Computed values

La2MgBi2I2 (space group R-3m); r2SCAN+rVV10; volume: 37 Å³ per atom
Ni2Be3Si (space group P-3m1); PBE; formation energy: -0.3 eV per atom
Mg2ScRuO6 (space group P1); r2SCAN; largest atomic moment: 1.56 μB; lead of parallel spins over the best other order: -19 meV per magnetic atom
ThNiSn (space group F-43m); PBE; formation energy: -0.7 eV per atom
NaAsSe2 (space group Cc); HSE06; calculated band gap: 1.7 eV; vs lab value: NaAsSe2 (Pc): band gap = 1.75 eV (powder, optical absorption edge)
SrYOs3Si3 (space group P4/nmm); r2SCAN; volume: 19 Å³ per atom
KB5O6(OH)4 (space group Aea2); r2SCAN; electronic permittivity by r2SCAN: 1.94
LaTiAsO (space group P4/nmm); r2SCAN; magnetic moment: 0.0 μB per atom
Rh2RuO6 (space group P42/mnm); PBEsol; formation energy: -1.0 eV per atom
BaCuSb (space group P63/mmc); PBEsol; formation energy: -0.7 eV per atom
Cs5CuSe3 (space group P63/mmc); PBE; formation energy: -1.0 eV per atom
MgCN2 (space group P63/mmc); r2SCAN; magnetic moment: 0.0 μB per atom
K2AsO2(N3) (space group Ama2); HSE06; calculated least direct gap: 4.30 eV
Ba2InTaO6 (space group Fm-3m); r2SCAN+rVV10; volume: 14 Å³ per atom
InTeF7 (space group P-1); r2SCAN+rVV10; volume: 16 Å³ per atom
Ba2CuO2Cl (space group P63mc); HSE06; calculated least direct gap: 4.00 eV
LiZnPS4 (space group I-4); evGW0 from PBE; least direct gap by evGW0: 5.05 eV
Ba2Ir3B2 (space group P63/mmc), spin polarisation off; r2SCAN; density: 11.52 g/cm³; cohesive energy: 5.79 eV/atom; states at Fermi level: 0.48 per eV per atom
BaLaAlHfO6 (space group F-43m); r2SCAN; volume: 13 Å³ per atom
Na2TiO3 (space group Cmc21); r2SCANh; calculated least direct gap: 5.66 eV; density: 2.74 g/cm³; energy above competing phases: 36 meV/atom; vs lab value: Na2TiO3 (phase not stated): density = 3.19 g/cm³
RbCoO2 (space group I-42d); HSE06; magnetic moment: 0.0 μB per atom
KCrO2 (space group P63mc); PBE; magnetic moment: 0.0 μB per atom
MgMn2Cr2O8 (space group C2/m); r2SCAN; magnetic moment: 0.0 μB per atom
Ta2BAs (space group P63/mmc); PBE; formation energy: -0.6 eV per atom
Ca7Zr3Sb2O18 (space group P1); diffusion Monte Carlo on cohesion (with LDA's fixed nodes, against r2SCAN); correction by diffusion Monte Carlo to the cohesive energy: 0.05 eV per atom
La2Al3 (space group Cmcm); r2SCAN; formation energy: -0.5 eV per atom
Tb4Nb2O11 (space group P1); PBE; density: 7.12 g/cm³
Li9Fe5O14 (space group C2); r2SCAN+U; volume: 9 Å³ per atom
PON (space group P212121); r2SCAN; density: 2.77 g/cm³; energy above competing phases: 17 meV/atom; cohesive energy: 4.94 eV/atom
HfZr4Sb4 (space group P-6c2); r2SCAN+rVV10; volume: 22 Å³ per atom
BaCo4TcO7 (space group F-43m); r2SCAN+U; formation energy: -1.7 eV per atom
Co2FeS4 (space group Imma); r2SCAN; magnetic moment: 0.2 μB per atom